Calculated properties

formula	space group	case	measured	method	remark	result
CdBe3S3Se	Amm2	-	-	DFT (r2SCAN)	-	enthalpy of formation -0.90 eV/atom
cubic Cr5Ti3	Im-3m, #229	-	-	MN15-L	doubtful	calculated band-gap energy 0.00 eV
cubic La2CaO4	Fd-3m, #227	-	-	CAM-B3LYP	-	mean atomic volume 18.8 A^3/atom
monoclinic ordered GeSe0.75Te0.25	Pm, #6	+1.6% strain along the [010] axis, no transverse cell relaxation	-	evGW@r2SCAN	-	calculated min. direct gap 1.258 eV
tetragonal ZnMo	I4/mmm, #139	-	-	hybrid DFT (HSE06)	-	calculated band-gap energy 0.00 eV
monoclinic FeO4	C2/c, #15	under 1.5 GPa pressure	-	GW (G₀W₀@r2SCAN)	-	strong-absorption onset (α = 10 μm⁻¹) 2.890 eV; reflectance at 589 nm 25.93 %; refractive index at a wavelength of 589 nm 3.075; extinction coefficient k at 589 nm 0.000; refractive index at a wavelength of 193 nm 1.843; extinction coefficient k at 193 nm 1.565
NaAlSe2	I-42d	on the lattice of AgAlSe2	-	DFT-PBEsol	-	harmonic mean of the directional hole effective masses 1.635 mₑ
tetragonal ZnHg2Se2Te	I-4m2, #119	-	-	SevenNet-0 (machine-learned potential)	-	lowest optical phonon frequency at Γ (imaginary shown as negative) 19.88 cm^-1
rhombohedral KCN	R3m, #160	under 20 GPa pressure	-	DFT-PBEsol	-	electron effective mass m* 0.62 mₑ
tetragonal CuFr2Cl5	P4/mmm, #123	+1.5% biaxial strain parallel to (001), zero out-of-plane strain	-	DFT-PBEsol	doubtful: the k-mesh, or the interpolation on it, may be too coarse	magnetization M 0.09 μB per atom
Rb5LiSbAs	R3m	-	-	hybrid DFT (HSE06)	-	calculated min. direct gap 1.143 eV; harmonic mean of the directional hole effective masses 1.279 mₑ
orthorhombic Cu4AgNi2	Imm2, #44	-	-	EAM (force field)	-	mean atomic volume 12.6 A^3/atom
orthorhombic Sn2NiCu4Ag	Pmm2, #25	-	-	DFT (r2SCAN)	-	unit-cell edge length a 4.343 Å; cell length b 5.604 Å; lattice parameter c 4.804 Å; ρ 9.348 g cm⁻³; average nearest-neighbor distance ⟨dNN⟩ 2.609 Å; shortest Ag–X distance (X in the first shell) 2.687 Å
Ca2AsI	P3m1	+3.38% shear strain between [0001] and [1-100]	-	DFT (LDA)	doubtful	harmonic mean of the directional hole effective masses 0.981 mₑ
Fe2Rh8Zn2SnPb3	I4/mmm	+1.6% uniaxial strain along [001], other dimensions held	-	HSE12s	doubtful: the run may have ended in a false, metastable or unconverged electronic or spin state	electronic density of states near the Fermi level (within about 0.4 eV) 0.297 states/eV per atom; spin polarization near the Fermi level -27.28 %; highest spin moment of any atom 3.818 μB
monoclinic NiFe3	P2/m, #10	uniaxial strain ε = +2% along [100]	-	DFT-PBEsol	-	longest Ni–X distance (X = first-shell neighbor) 2.471 Å; average lateral strain -0.367 %
tetragonal PdNiBaP4	I-4m2, #119	-	-	hybrid DFT (HSE06)	-	electronic density of states near the Fermi level (within about 0.2 eV) 0.251 states/eV per atom
tetragonal AgRu4MoNb2	P4/mmm, #123	under biaxial strain of -1% in the (001) plane	-	rMS-RPBEl	-	electronic density of states near the Fermi level (within about 0.2 eV) 0.809 states/eV per atom; E_strained − E_unstrained 0.218 meV per atom; mean in-plane stress (negative in compression) -0.339 GPa
trigonal Pt9FeMn2	P-3m1, #164	-	-	PET-OMat-S (machine-learned potential)	-	stiffness matrix element C44 65.56 GPa; Poisson's ratio (Voigt–Reuss–Hill average) 0.328; polycrystalline longitudinal elastic wave velocity vl 4.107 km/s; transverse acoustic velocity vT in polycrystalline form 2.076 km/s; θD from the mean sound velocity 280.6 K
monoclinic ZrPbO3	P2_1/m, #11	uniaxial strain ε = +1.2% along [010]	-	DFT-PBEsol	doubtful	harmonic mean of the directional hole effective masses 1.088 mₑ
tetragonal SnGa2CdAs4	I-42m, #121	-	-	PET-OMat-S+D3(BJ) (machine-learned potential)	without LO-TO splitting	ω_max(Γ) 239 cm^-1
tetragonal Al2AuCuSe4	I-4, #82	-	-	DFT (r2SCAN)	-	mean atomic volume 22.8 A^3/atom
cubic BiInTa6	Pm-3, #200	-	-	AM05	doubtful: it includes the strain energy of another functional's geometry	enthalpy of formation 0.20 eV/atom
orthorhombic BAl3P2As2	Cmm2, #35	-	-	DFT-PBEsol	-	bulk modulus B 91 GPa
rhombohedral SrLi2K2P2	R-3m, #166	under biaxial strain of -3% in the (0001) plane	-	DFT-PBEsol	-	mean atomic volume 28.8 A^3/atom
orthorhombic Cs2O	Pnnm, #58	-	Cs2O (R-3m): optical gap = 1.65 eV (an indirect edge, at 4.2 K, by optical absorption)	DFT (r2SCAN)	-	calculated band-gap energy 1.34 eV
orthorhombic Hg2CdS2Se	Cmc2_1, #36	under 4.5 GPa pressure	-	GAM	-	mean atomic volume 26.7 A^3/atom
orthorhombic Y2S3	Fddd, #70	-	Y2S3 (monoclinic, P21/m): band gap = 2.58 eV	DFT (r2SCAN)	-	calculated band-gap energy 2.19 eV
triclinic C18H12F4	P-1, #2	-	-	r2SCAN+D3(BJ)	-	enthalpy of formation -0.27 eV/atom
orthorhombic PtNi2Si	Pmc2_1, #26	lattice parameters set to Ni2GeSi values	-	LAK	doubtful: the average over energy may be far from the value at the Fermi level itself, and can even change the other way	electronic density of states near the Fermi level (within about 0.2 eV) 0.399 states/eV per atom
monoclinic CuLa3O6	P2/m, #10	-	-	DFT (r2SCAN)	doubtful	electron effective mass m* 2.12 mₑ
tetragonal NiBaGe3	I4mm, #107	-	-	DFT (r2SCAN)	-	ρ 6.793 g cm⁻³; average nearest-neighbor distance ⟨dNN⟩ 2.623 Å; unit-cell edge length a 4.471 Å; lattice parameter c 10.12 Å; mean first-shell distance ⟨R⟩ for the Ge site 2.451 Å